First-principles data

Crystal, Symmetry, System, Functional, Calculated band gap [eV], measured
SnSeO, "P3_1, no. 144", -, DD-r2SCANH, 2.49, -
Co5Pd2Ni, "R3m, no. 160", -, DFT (r2SCAN), 0.00, -
Ba3In2O6, "I4/mmm, no. 139", "+1.5% [100] uniaxial strain, lateral dimensions fixed", hybrid DFT (HSE06), 2.05, "unstrained Ba3In2O6 (tetragonal, I4/mmm): band gap = 2.8 eV (powder)"
O, "C2/m, no. 12", external pressure of 6 GPa, DFT (LDA), 0.70, -
Cu2SnZnO4, "P2/m, no. 10", external pressure of 16 GPa, hybrid DFT (HSE06), 2.08, -
Fr2KGaCl6, Fm-3m, -, TPSSh, 4.49, -
Co7Al, "Fm-3m, no. 225", (001) in-plane biaxial strain of -0.8%, PBEsol+DMFT, 0.00, -
BaAg2ZnSn, "Imm2, no. 44", -, HISS, 0.00, -
Ag2ZnSnS3Te, "Cm, no. 8", -, hybrid DFT (HSE06), 0.96, -
C7H3F2As, "P2_1/m, no. 11", -, rVV10, 1.99, -
Sc2AsPO6, "R3m, no. 160", -, DFT (LDA), 3.25, -
EuPd5, "P6/mmm, no. 191", (0001) in-plane biaxial strain of +0.5%, PBEsol+SOC, 0.00, -
Cs2AlGaC4O12, P-1, +2% uniaxial strain along [100], DFT (LDA), 3.98, -
V2Ni12Si7, "P-3, no. 147", keeping the Hf2Ni12Si7 lattice, hybrid DFT (HSE06), 0.00, -
Ti, P6/mmm, -0.5% uniaxial strain along [0001], hybrid DFT (HSE06), 0.00, "unstrained Ti (P63/mmc): band gap = 0 eV (a metal, no gap)"
Zn2VSe4, "I-4, no. 82", (001) in-plane biaxial strain of +2.4%, DFT (r2SCAN), 0.00, -